{"compound": "C5H5NSe3", "space_group": "P-1", "method": "HSE06+D3(BJ)", "theoretical minimum vertical band gap [eV]": 1.793}
{"compound": "C4Cl3CoO4Ge", "space_group": "R3", "system": "pressurized to 0.5 GPa", "method": "HSE06+D3(BJ)", "average volume per atom [Å3/atom]": 18.6}
{"compound": "UNi5Al2", "space_group": "I4/mmm", "method": "r2SCAN meta-GGA", "density of states within about 0.2 eV of the Fermi energy [states/eV per atom]": 0.604, "DOS spin polarization near E_F [%]": 54.68, "highest spin moment of any atom [μB]": 1.834}
{"compound": "C10H15N3O8", "space_group": "P1", "system": "pressurized to 4 GPa", "method": "DFT-LDA", "remark": "doubtful", "average electron effective mass [m_e]": 5.28}
{"compound": "Ca2VO4", "space_group": "Pbam", "system": "ferromagnetic (010) planes stacked antiferromagnetically", "method": "r2SCAN meta-GGA", "average volume per atom [Å3/atom]": 12.0}
{"compound": "Hg5ZnS3Se3", "space_group": "P3m1", "method": "r2SCAN meta-GGA", "a-axis length [Å]": 4.214, "unit-cell parameter c [Å]": 20.85, "ρ_calc [g/cc]": 7.258, "mean nearest-neighbour distance [Å]": 2.545}
{"compound": "PtLi7", "space_group": "Fm-3m", "method": "rMS-RPBEl", "density of states within about 0.2 eV of the Fermi energy [states/eV per atom]": 0.340}
{"compound": "C38H22", "space_group": "P21/c", "system": "pressurized to 2 GPa", "method": "DD-r2SCANH", "theoretical band gap E_g [eV]": 2.12}
{"compound": "Cr2GaC MAX phase", "space_group": "P63/mmc", "method": "PBEsol+DMFT", "highest long-lived on-site d-electron moment in the paramagnetic (PM) phase [μB]": 0.373, "instantaneous d-shell moment (maximum over sites) [μB]": 1.956, "quasiparticle mass enhancement": 1.365}
{"compound": "Pb5SnSe6", "space_group": "P-3m1", "system": "+3% equibiaxial strain in (11-20), other strain components zero", "method": "DFT (PBEsol)", "remark": "doubtful: the gap is so narrow that the bands may be crossed or inverted", "theoretical band gap E_g [eV]": 0.05}
{"compound": "NbRh3", "space_group": "P63/mmc", "method": "HISS+SOC", "density of states within about 0.2 eV of the Fermi energy [states/eV per atom]": 0.447}
{"compound": "SrHfSn2O6", "space_group": "F-43m", "method": "DFT (PBEsol)", "lowest q = 0 optical phonon frequency ν_opt (minus sign if imaginary) [cm-1]": -179.0, "ε_∞ (isotropic average)": 5.801, "n_avg (long-wavelength limit, mean over directions)": 2.409, "signed birefringence (n_ε − n_ω)": 0.000}
{"compound": "Ag2MnCl4", "space_group": "I-4", "method": "PBEsol+DMFT", "highest long-lived on-site d-electron moment in the paramagnetic (PM) phase [μB]": 4.861, "instantaneous d-shell moment (maximum over sites) [μB]": 4.875}
{"compound": "Ca2RuPdZn", "space_group": "Imm2", "method": "DFT (PBEsol)", "E_f [eV per atom]": -0.25}
{"compound": "MnFeIr2Co2In2", "space_group": "P-4m2", "system": "ordered, space group P-4m2, 100% unlike pairs", "method": "DFT (PBEsol)", "density of states within about 0.4 eV of the Fermi energy [states/eV per atom]": 0.547, "DOS spin polarization near E_F [%]": 8.81, "highest spin moment of any atom [μB]": 3.307}
{"compound": "Cs2NaYbCl6", "space_group": "Fm-3m", "system": "-1.2% biaxial strain in the (001) plane", "method": "TASK", "remark": "4f levels left out", "theoretical band gap E_g [eV]": 7.24, "experiment": "Cs2NaYbCl6 (Fm-3m): optical gap = 4.12 eV (nanostructure, UV-vis absorption)"}
{"compound": "SrPbCl6", "space_group": "R-3", "method": "PET-MAD-S 1.6 (machine-learned potential)", "lowest q = 0 optical phonon frequency ν_opt (minus sign if imaginary) [cm-1]": 33.97}
{"compound": "coesite (silicon(IV) oxide)", "system": "+1.6% equibiaxial strain in (010), other strain components zero", "method": "DSH", "theoretical minimum vertical band gap [eV]": 10.07, "experiment": "unstrained SiO2 (P42/mnm): optical gap = 8.75 eV (single crystal, 290 K, optical absorption threshold)"}
{"compound": "Ni2CuAl4", "space_group": "R-3m", "method": "HSE06 hybrid DFT", "remark": "doubtful: it includes the strain energy of another functional's geometry", "E_f [eV per atom]": -0.52}
{"compound": "HfFe6Ir", "space_group": "P4/mmm", "method": "SevenNet-0 (machine-learned potential)", "remark": "doubtful: it relaxed to a cell whose proportions differ from the given one's by over 8%; without LO-TO splitting", "highest-frequency Γ mode without LO–TO splitting [cm-1]": 238}
{"compound": "lithium pertechnetate", "space_group": "Cmcm", "method": "DFT (PBEsol)", "S-wave velocity of the polycrystalline material [km s⁻¹]": 2.338, "Θ_D (elastic) [K]": 326.4}
{"compound": "zinc-blende cadmium(II) selenide", "space_group": "F-43m", "system": "(110) plane strained biaxially by +1.6%", "method": "HSE12s", "theoretical minimum vertical band gap [eV]": 1.473, "m_h* (harmonic average over directions) [m_e]": 0.295, "experiment": "unstrained CdSe (P63mc): hole mass = 0.6 m_e (density-of-states); unstrained CdSe (sphalerite, F-43m): band gap = 1.7 eV (300 K, direct)"}
{"compound": "Fe7Co", "space_group": "Pmmm", "system": "at the lattice parameters of Fe7Pt", "method": "DFT (PBEsol)", "density of states within about 0.2 eV of the Fermi energy [states/eV per atom]": 0.757, "DOS spin polarization near E_F [%]": 19.02, "highest spin moment of any atom [μB]": 2.570, "magneto-crystalline anisotropy energy per atom (positive values indicate an easy axis) [meV atom⁻¹]": -0.007, "magneto-crystalline anisotropy energy (MAE) per volume (positive values favour an easy axis) [MJ/m³]": -0.097, "μ_orb of the most magnetic element [μB]": 0.053}
{"compound": "PdGe4", "space_group": "P3121", "method": "r2SCAN meta-GGA", "shear modulus (VRH average) [GPa]": 36.21, "isotropic Young's modulus in the Voigt–Reuss–Hill (VRH) scheme [GPa]": 95.57, "elastic stiffness coefficient c11 [GPa]": 139.8, "elastic stiffness coefficient c12 [GPa]": 74.07, "elastic stiffness coefficient c13 [GPa]": 60.14, "elastic stiffness coefficient c33 [GPa]": 129.7}